Computed values

Measurements on P4O10 (R3c) find a volume of 14.48 Å³/atom (diffraction). hexagonal P4O10 [R3c] was studied in B3LYP, where its volume equals 18.9 Å³/atom.
In experiments on Fe2LuO4 (R-3m), the volume is 12.34 Å³/atom (diffraction). Fe2LuO4 [R-3m, rhombohedral] was studied in PBE0, where its volume equals 12.1 Å³/atom.
When Cs2HgCl4 (Pnma) is measured, the volume is 35.76 Å³/atom (295 K, diffraction). Within rev-vdW-DF2, Cs2HgCl4 (cesium tetrachloromercurate) [Pnma, orthorhombic] is found to have a volume of 35.1 Å³/atom.
Experiment gives Co2O5Sr2 (Ima2) a volume of 13.36 Å³/atom (diffraction). Co2O5Sr2 [Ima2, orthorhombic] was studied in r2SCANh, where its volume equals 13.2 Å³/atom.